Formula & Space group & System & Functional & Remark & Result & experiment \\
\hline
Cd2HgSe3 & Cm & - & DD-r²SCANH & - & theoretical maximum gap around the Fermi energy 1.092 eV; theoretical electronic gap between occupied and empty levels 1.092 eV & - \\
La$_{2}$S$_{2}$Po & P$\bar{3}$m1 & point defect Bi$_\text{Po}$, x_Bi = 16.7% & B3LYP & doubtful: a hybrid seldom loses a moment, so this one has probably kept a false state from its start & theoretical maximum gap around the Fermi energy 1.731 eV; theoretical electronic gap between occupied and empty levels 0.000 eV; total magnetization of the cell 0.000 μ_B; highest spin magnetic moment among all atomic sites 0.000 μ_B & - \\
InGaAlN3 & Cc & Zn substituting for In, 1 in 6 & DFT-HSE06 & doubtful: a missing or small moment may come from starting with too little spin, or none & theoretical maximum gap around the Fermi energy 2.902 eV; theoretical electronic gap between occupied and empty levels 0.000 eV & - \\
Rb$_{2}$CuBr$_{3}$ & Pnma & - & DFT-HSE06 & - & theoretical maximum gap around the Fermi energy 3.561 eV; theoretical electronic gap between occupied and empty levels 3.561 eV & - \\
Ca$_{3}$C$_{3}$Cl$_{2}$ & Cmcm & - & HSE12 & doubtful & theoretical maximum gap around the Fermi energy 2.287 eV & - \\
K$_{2}$ZnTe$_{2}$ & C2/c & - & DFT-HSE06 & - & theoretical maximum gap around the Fermi energy 2.915 eV; theoretical electronic gap between occupied and empty levels 2.915 eV & K2ZnTe2 (Ibam): band gap 3.0 eV (powder, optical) \\
Cs5Br3I2 & C2/m & neutral I interstitial, 30-atom cell & DFT-PBEsol & - & theoretical maximum gap around the Fermi energy 2.652 eV; theoretical electronic gap between occupied and empty levels 0.520 eV & - \\
Mg$_{2}$InVO$_{6}$ & R3 & neutral vanadium-on-In antisite defect, 40-atom supercell & r²SCANh & - & theoretical maximum gap around the Fermi energy 1.936 eV; theoretical electronic gap between occupied and empty levels 0.000 eV; total magnetization of the cell 2 μ_B; highest spin magnetic moment among all atomic sites 0.626 μ_B & - \\
Cd$_{5}$ZnS$_{4}$Te$_{2}$ & P3m1 & point defect V$_\text{S}^{0}$ (site 3 of 4), 36-atom supercell & MS-PBEl & - & theoretical maximum gap around the Fermi energy 0.233 eV; theoretical electronic gap between occupied and empty levels 0.233 eV & - \\
SnGe$_{2}$STe$_{2}$ & Pm & point defect In$_\text{Sn}$ (next to 3 S and 3 Te), site fraction 1/4 & DFT-HSE06 & - & theoretical maximum gap around the Fermi energy 0.881 eV; theoretical electronic gap between occupied and empty levels 0.000 eV & - \\
RbGaHf$_{2}$O$_{6}$ & P4/mmm & - & HSEsol & - & theoretical maximum gap around the Fermi energy 3.217 eV; theoretical electronic gap between occupied and empty levels 3.217 eV & - \\
Cd$_{2}$Hg$_{3}$ZnSe$_{6}$ & P3m1 & point defect V$_\text{Hg}^{0}$ (site 2 of 3), 36-atom supercell & DFT-HSE06 & - & theoretical maximum gap around the Fermi energy 0.612 eV; theoretical electronic gap between occupied and empty levels 0.000 eV; highest spin magnetic moment among all atomic sites 0.065 μ_B & - \\
Rb$_{3}$NaW$_{2}$O$_{8}$ & P$\bar{3}$m1 & point defect Cl$_\text{O}$ (2-fold site), site fraction 1/24 & HSE12 & - & theoretical maximum gap around the Fermi energy 3.165 eV; theoretical electronic gap between occupied and empty levels 2.843 eV; total magnetization of the cell 1 μ_B & - \\
K$_{3}$ScCl$_{6}$ & R$\bar{3}$ & point defect Pb$_\text{Sc}$, site fraction 1/4 & DFT-HSE06 & - & theoretical maximum gap around the Fermi energy 3.319 eV; theoretical electronic gap between occupied and empty levels 0.846 eV; total magnetization of the cell 1 μ_B; highest spin magnetic moment among all atomic sites 0.235 μ_B & - \\
tin(IV) sulfide (SnS$_{2}$) & R$\bar{3}$m & - & DFT (LDA) & - & theoretical maximum gap around the Fermi energy 1.169 eV; theoretical electronic gap between occupied and empty levels 1.169 eV & SnS2 (berndtite, P-3m1): band gap 2.1 eV \\
Li$_{2}$TlAlSe$_{4}$ & I$\bar{4}$ & point defect V$_\text{Tl}^{0}$, 40-atom supercell & r²SCAN0 & doubtful & theoretical maximum gap around the Fermi energy 1.892 eV & - \\
Al$_{6}$Ge$_{5}$ & R$\bar{3}$c & point defect Cr$_\text{Al}$, site fraction 1/24 & PBE0 & doubtful & theoretical maximum gap around the Fermi energy 0.750 eV; theoretical electronic gap between occupied and empty levels 0.750 eV & - \\
KNa$_{2}$P & Pmmn & - & DFT-PBEsol & - & theoretical maximum gap around the Fermi energy 0.290 eV; theoretical electronic gap between occupied and empty levels 0.290 eV & - \\
Ba$_{2}$LaFeO$_{6}$ & Fm$\bar{3}$m & - & r²SCAN+rVV10 & not the ground state & theoretical maximum gap around the Fermi energy 1.120 eV; theoretical electronic gap between occupied and empty levels 1.120 eV & - \\
Sr3GeO & Imma & - & HISS & - & theoretical maximum gap around the Fermi energy 0.859 eV; theoretical electronic gap between occupied and empty levels 0.859 eV & - \\
Zn$_{6}$SSe$_{5}$ & R3 & point defect Ga$_\text{Zn}$ (site 4 of 4), site fraction 1/24 & DD-RSH-CAM & - & theoretical maximum gap around the Fermi energy 2.213 eV; highest spin magnetic moment among all atomic sites 0.171 μ_B & - \\
SnGe5SeTe5 & P1 & Sb substituting for Sn, 1 in 4 & TM & - & theoretical maximum gap around the Fermi energy 0.404 eV; theoretical electronic gap between occupied and empty levels 0.000 eV & - \\
NaCuMnSe$_{2}$ & Cm & - & DFT-r2SCAN & - & theoretical maximum gap around the Fermi energy 1.099 eV; theoretical electronic gap between occupied and empty levels 1.099 eV & - \\
Cs$_{2}$Rb$_{2}$HgBi$_{2}$ & R$\bar{3}$m & - & DD-PBE0 & - & theoretical maximum gap around the Fermi energy 1.170 eV; theoretical electronic gap between occupied and empty levels 1.170 eV & - \\
In$_{3}$Al$_{4}$P$_{2}$As$_{5}$ & Cm & - & HSE12 & - & theoretical maximum gap around the Fermi energy 2.333 eV; theoretical electronic gap between occupied and empty levels 2.333 eV & - \\
Ba$_{2}$Se$_{3}$S & P1 & - & OFR2 & - & theoretical maximum gap around the Fermi energy 0.984 eV; theoretical electronic gap between occupied and empty levels 0.984 eV & - \\
Cd$_{4}$Hg$_{3}$S$_{6}$Se & R3m & point defect V$_\text{S}^{0}$ (site 1 of 6), 42-atom supercell & DFT-HSE06 & - & theoretical maximum gap around the Fermi energy 0.769 eV; theoretical electronic gap between occupied and empty levels 0.769 eV & - \\
aluminium oxide (Al$_{2}$O$_{3}$) & Pbcn & point defect Sb$_\text{Al}$, site fraction 1/16 & DFT-HSE06 & - & theoretical maximum gap around the Fermi energy 4.488 eV; theoretical electronic gap between occupied and empty levels 4.488 eV & undoped Al2O3 (α, R-3c): band gap 8.8 eV (direct) \\
Ba$_{2}$CaS$_{3}$ & P$\bar{3}$m1 & point defect Cs$_\text{Ba}$, site fraction 1/8 & PBEsol+D3(BJ) & - & theoretical maximum gap around the Fermi energy 2.094 eV; theoretical electronic gap between occupied and empty levels 0.000 eV & - \\
BeSe$_{17}$ & P1 & - & HSE12s & - & theoretical maximum gap around the Fermi energy 0.921 eV; theoretical electronic gap between occupied and empty levels 0.921 eV & - \\
La$_{3}$YSc$_{2}$O$_{9}$ & Cm & - & DFT-HSE06 & - & theoretical maximum gap around the Fermi energy 5.199 eV; theoretical electronic gap between occupied and empty levels 5.199 eV & - \\
HgZn$_{2}$SeTe$_{2}$ & P3m1 & - & r²SCANh & - & theoretical maximum gap around the Fermi energy 0.531 eV; theoretical electronic gap between occupied and empty levels 0.531 eV & - \\